According to rVV10, Cs2Se in P63/mmc (under 0.5 GPa) has a calculated Eg (direct) of 1.905 eV. At the HSE06@PBE level, Ta2O5 in Cmmm (+2% (100) biaxial strain) shows a calculated Eg (direct) of 4.447 eV. Measurements on unstrained Ta2O5 (Amm2) find a band gap of 4.0 eV (powder, diffuse reflectance). According to HSE06@PBE, SnGeSe2 in Cmc21 (+1.6% (100) biaxial strain) has a calculated Eg (direct) of 0.489 eV. At the DFT (PBEsol) level, Ag5Cl3I2 in Immm shows a calculated Eg (direct) of 0.626 eV. According to B3LYP, ScGaN2 in R-3m has a calculated Eg (direct) of 4.626 eV. According to HSE06 hybrid DFT, Ba2SbNbS6 in P-3m1 (remark: doubtful: the step to a band edge, which was taken from another method's bands, may not hold here) has a calculated Eg (direct) of 0.730 eV. According to r²SCAN+rVV10, ScGa2AlN4 in Pm has a calculated Eg (direct) of 3.053 eV. At the DFT (PBEsol) level, K2RbBiF6 in Fm-3m shows a calculated Eg (direct) of 4.323 eV. According to GLLB-SC, Al2Se3 in R3 (+1.5% (0001) biaxial strain) has a calculated Eg (direct) of 2.611 eV. When unstrained Al2Se3 (defect wurtzite, P63mc) is measured, the band gap is 3.1 eV (300 K). According to GLLB-SC, SnSiO4 in Cmmm has a calculated Eg (direct) of 4.489 eV. At the DFT (PBE) level, BaPCl in Cc (-1% (001) biaxial strain) shows a calculated Eg (direct) of 0.812 eV. According to HSE06@PBE, KLaZr2O6 in Amm2 has a calculated Eg (direct) of 5.489 eV. According to HSE06@PBE, NaYS2 in R-3m has a calculated Eg (direct) of 4.235 eV. According to HSE06@PBE, YInGa2Al2N6 in Cm has a calculated Eg (direct) of 2.851 eV. At the DFT (PBE) level, anatase-type ZrO2 in I41/amd shows a calculated Eg (direct) of 3.942 eV. In experiments on ZrO2 (monoclinic, P21/c), the smallest direct gap is 5.3 eV (electron energy loss spectroscopy). According to DFT (PBEsol), fluorite RuO2 (under 3 GPa) has a calculated Eg (direct) of 1.088 eV. According to PBE+D3(BJ), Hf2SSe3 in P3m1 (+2% biaxial strain in the (0001) plane) has a calculated Eg (direct) of 1.247 eV. As measured, unstrained Hf2SSe3 (alloy, P-3m1) has a band gap of 1.35 eV (300 K, optical absorption edge). At the DFT-LDA level, CsKHCl in P4mm (uniaxial ε_[001] = +2.4%, ε⊥ = 0) shows a calculated Eg (direct) of 2.986 eV. At the HSE06@PBE level, YAlO3 in R-3c (-1.5% (0001) biaxial strain) shows a calculated Eg (direct) of 7.095 eV. At the HSE06 hybrid DFT level, HFeO2 in P-1 (under 6 GPa) shows a calculated Eg (direct) of 3.430 eV and a highest spin moment of any atom of 4.151 μ_B. As measured, HFeO2 (Pnma) at ambient pressure has an ordered moment of 3.8 μB (powder, for Fe, quoted from Bocquet and Kennedy). At the HSE06@PBE level, InAl5N6 in P3m1 shows a calculated Eg (direct) of 2.627 eV. According to PBE+SOC, Si3GeO8 in C2 (+3.38% shear deformation between [010] and [001]) has a calculated Eg (direct) of 4.800 eV. At the PBE0@PBE level, Cd3MgZn2O6 in P31m (ε_[11-20] = -0.5%, uniaxial) shows a calculated Eg (direct) of 2.467 eV. According to HSE06 hybrid DFT, Cu2O in Pn-3m (-1.5% uniaxial strain along [111]) has a calculated Eg (direct) of 2.060 eV. In the lab, unstrained Cu2O (Pn-3m) shows a band gap of 2.2 eV (direct).